Q: What does HSE06 give for MgScNO in Pbcm (at 6 GPa)?
A: The calculated minimum direct band gap is 2.754 eV.

Task: estimate the BLYP result for Ti2Sc2O7 in Fd-3m, no. 227.
Answer: calculated minimum direct band gap 2.516 eV

Q: What does HSE12s give for BiYRbH in R3m, no. 160?
A: The calculated minimum direct band gap is 2.257 eV.

Task: estimate the r2SCAN-L result for Al4SiC4 in P63mc, no. 186 (-2% biaxial strain parallel to (0001)).
Answer: calculated minimum direct band gap 1.981 eV
In the lab, unstrained Al4SiC4 (hexagonal wurtzite-type Al4SiC4, P63mc) shows a smallest direct gap of 3.2 eV (phase modulated spectroscopic ellipsometry).

Task: estimate the r2SCAN+D4 result for ordered Ba0.2Ca0.8Te0.6Se0.4 in Cm, no. 8 (+2.4% biaxial strain parallel to (010)).
Answer: calculated minimum direct band gap 2.278 eV

Task: estimate the HSE06 result for RbNa2P in Pmmn.
Answer: calculated minimum direct band gap 0.843 eV

Task: estimate the HSE06 result for Cd6S5Se in R3m, no. 160 (at 1 gigapascals).
Answer: calculated minimum direct band gap 1.783 eV

Task: estimate the r2SCAN+rVV10 result for C4H6N4O3Se2 in P-1, no. 2 (at 3 gigapascals).
Answer: calculated minimum direct band gap 3.050 eV

Task: estimate the SCAN result for ordered Ta0.5Nb0.5N in Imm2, no. 44 (ε_biax = -3% in the (001) plane, all other strains zero).
Answer: calculated minimum direct band gap 1.086 eV

Task: estimate the HSE06 result for Ba2ZnAsSb in Cmc21.
Answer: calculated minimum direct band gap 1.170 eV

Q: What does PBEsol give for Pb4SnSe3Te2 in R3m (+0.75% biaxial strain in the (11-20) plane) (remark: doubtful: the gap is so narrow that the bands may be crossed or inverted)?
A: The calculated minimum direct band gap is 0.198 eV.

Q: What does HSE06+D3(BJ) give for C6H5ClN2O2 in Pc, no. 7 (at 1.5 gigapascals)?
A: The calculated minimum direct band gap is 2.312 eV.

Task: estimate the HSE06+D3 result for C6H8N2O2 in P21/c, no. 14 (ε_biax = +2% in the (010) plane, all other strains zero).
Answer: calculated minimum direct band gap 3.397 eV, strain energy E_s 0.322 meV per atom and mean biaxial stress (tension positive) 0.619 GPa

Task: estimate the HSE06+D3(BJ) result for TeO2 in Aea2, no. 41 (remark: doubtful).
Answer: calculated minimum direct band gap 1.507 eV
Measurements on TeO2 (alpha-TeO2 (paratellurite), P41212) find a smallest direct gap of 3.79 eV (powder, diffuse reflectance spectroscopy).

Q: What does rev-vdW-DF2 give for Pd2HfSe6 in C2/m, no. 12 (ε_biax = +2% in the (010) plane, all other strains zero) (remark: doubtful: the gap is so narrow that the bands may be crossed or inverted)?
A: The calculated minimum direct band gap is 0.563 eV.

Q: What does HSE06 give for HgAu2SiS3Se in Cm, no. 8?
A: The calculated minimum direct band gap is 1.566 eV and the 50th-percentile optical transition energy is 5.953 eV.